At the DFT (PBEsol) level, rhombohedral Sb₄SiSe₂S₆ (R3m) shows a volume of 26 Å³/atom.
At the PET-OMat-S (machine-learned potential) level, monoclinic FePd₈Ni₂ (C2/m) shows a volume of 14 Å³/atom.
According to MACE-MPA-0 (machine-learned potential), cubic W₄IrRh₃Ni₁₆ (P4̄3m) has a volume of 12 Å³/atom.
At the rVV10 level, GaAlSe3 (Cmc21) shows a volume of 24 Å³/atom.
At the DFT (PBEsol) level, orthorhombic W₂CoNi₂Si₄ (Imm2) shows a volume of 14 Å³/atom.
According to PET-OMat-S (machine-learned potential), Sr2Pd2CuGe3 (Pm) has a volume of 21 Å³/atom.
According to r2SCAN+D3(BJ), Ta3CSe3 (R-3) has a volume of 18 Å³/atom.
At the r2SCAN meta-GGA level, BaZrO3 (R-3) shows a volume of 16 Å³/atom. Experimentally, BaZrO3 (Pm-3m) has a volume of 14.73 Å³/atom (diffraction).
According to HSE06 hybrid DFT, monoclinic ScBi₃O₆ (P2₁/c) has a volume of 15 Å³/atom.
At the r2SCAN meta-GGA level, monoclinic Cd₃O₂Cl₂ (P2₁/c) shows a volume of 19 Å³/atom.
According to r2SCAN meta-GGA, monoclinic Sr₂CuP₂O₈ (C2/m) (remark: not the ground state) has a volume of 14 Å³/atom.
At the PET-OMAD-S+D3(BJ) (machine-learned potential) level, monoclinic Te₂P₂S (C2/m) shows a volume of 21 Å³/atom.
According to PET-MAD-S 1.6 (machine-learned potential), monoclinic RuPd₃Ge₄ (Pm) has a volume of 16 Å³/atom.
At the EAM (force field) level, orthorhombic Ta₁₄MoW (Cmmm) shows a volume of 18 Å³/atom.
At the DFT (PBEsol) level, CaCdPb (P-62m) shows a volume of 27 Å³/atom.
According to HSE06 hybrid DFT, Zr2NiS4 (Cm) has a volume of 19 Å³/atom.
According to PBEsol0, tetragonal CdGa₂SiAs₄ (I4̄2m) has a volume of 23 Å³/atom.
At the PET-MAD-S 1.6 (machine-learned potential) level, TaNb2W3 (P2/m) shows a volume of 17 Å³/atom.
At the DFT-LDA level, cubic MgSe (I4̄3m) shows a volume of 32 Å³/atom.
At the HSE06 hybrid DFT level, tetragonal CsRbOsO₄ (I4̄) shows a volume of 28 Å³/atom.
According to DFT (PBEsol), orthorhombic Mg₂CdY₃Au₂Ag (Amm2) has a volume of 22 Å³/atom.
According to SevenNet-0 (machine-learned potential), rhombohedral Ti₃GaN (R3̄m) has a volume of 14 Å³/atom.
At the HSE06 hybrid DFT level, orthorhombic SnO₂ (Pnma) shows a volume of 14 Å³/atom. As measured, SnO2 (P42/mnm) has a volume of 11.92 Å³/atom (diffraction).
According to DFT (PBEsol), monoclinic ScGa₂AlO₆ (C2/c) has a volume of 11 Å³/atom.